Simulation summary

- 1T-hafnium(IV) selenide: HSE06@PBE calculated energy gap 1.01 eV; vs observed: band gap 1.13 eV
- tetragonal potassium hydrogen fluoride, (100)-oriented surface, 14.0 Å thick: PBE0@PBE calculated energy gap 9.78 eV
- rock salt yttrium mononitride, (001)-oriented surface, 12.1 Å thick: HSE06@PBE calculated energy gap 1.36 eV; vs observed: bulk YN (Fm-3m): band gap 1.5 eV
- CaLiAs [P-62m], (10-10) surface, 6.2 Å film: r2SCAN calculated energy gap 0.85 eV
- lanthanum trialuminide, (0001) surface slab, thickness ~9 Å, In replacing the outermost Al atoms: r2SCAN+rVV10 calculated energy gap 0.00 eV
- GeSiO4 [P21], (001) surface, 21.1 Å film: PW91 calculated energy gap 2.66 eV
- OsSbSe [P2₁/c, #14]: PBE0@PBE calculated energy gap 2.44 eV
- Fe₂CoPd [P4/mmm, #123]: PBEsol calculated energy gap 0.00 eV
- ordered NbS₀.₅Se₁.₅, 2D sheet: WC calculated energy gap 0.00 eV
- 4H-tin(IV) sulfide [P6₃mc, #186], 2D sheet, 4L: PBE+D3(BJ) calculated energy gap 1.26 eV; vs observed: bulk SnS2 (4-layer polytype, P63mc): band gap 2.22 eV (optical absorption)
- ordered Sb₂S₀.₅SeTe₁.₅ [Cm, #8], 2D sheet, 2L: HSEsol calculated energy gap 0.39 eV
- wurtzite zinc(II) oxide, (10-10)-oriented surface, 8.5 Å thick: PBE calculated energy gap 1.06 eV; vs observed: bulk ZnO (adamantine, P63mc): band gap 3.3 eV (300 K)
- lonsdaleite (C) [P63/mmc]: PBEsol calculated energy gap 3.03 eV; vs observed: C (diamond, Fd-3m): band gap 5.4 eV (298 K)
- Cd2SSe [R3m]: LDA calculated energy gap 0.34 eV
- Cu₅Zn₂ [C2/m, #12], (001)-oriented surface, 11.6 Å thick: LDA calculated energy gap 0.00 eV
- CdHgBr4 [C2/m]: PBEsol+D3 calculated energy gap 1.77 eV